Computed values

compound & space group & case & method & volume [Å³/atom] & lab value \\
\hline
stannite-type CZGS & - & - & GGA-PBEsol & 18.3 & - \\
monoclinic Ag₂InYBa₂S₂Se₄ & C2/m & - & r²SCAN & 25.8 & - \\
trigonal Ga₅InP₂Sb₄ & P3m1 & biaxial ε∥ = -0.75%, (0001) plane & GGA-PBEsol & 26.2 & - \\
orthorhombic gallium antimonide (GaSb) & Cmcm & - & rev-vdW-DF2 & 24.7 & - \\
rhombohedral palladium lead iodide PdPbI₆ & R3̄m & biaxial ε∥ = +0.75%, (0001) plane & r²SCAN & 43.2 & - \\
orthorhombic barium zinc sulfide Ba₂ZnS₃ & Pnma & biaxial ε∥ = +0.8%, (001) plane & r²SCAN & 27.2 & unstrained Ba2ZnS3 (Pnma): volume 26.74 Å³/atom (diffraction) \\
rhombohedral silver hafnium fluoride Ag₃HfF₇ & R3m & - & r²SCAN & 13.9 & - \\
triclinic C₄H₈N₂O₂Se & P1̄ & - & r²SCAN+D3(BJ)-ATM & 9.7 & - \\
tetragonal yttrium tantalum germanide YTaGe & P4/nmm & - & HISS & 21.0 & - \\
cubic Hf₄BP₃ & Pm3̄m & under 1.5 GPa & GGA-PBEsol & 16.4 & - \\
Ir3Rh & I4/mmm & - & r²SCAN & 14.1 & - \\
TiS2 & R-3m & at 2 GPa & rev-vdW-DF2 & 19.5 & TiS2 (C2/m) at ambient pressure: volume 39.12 Å³/atom (diffraction) \\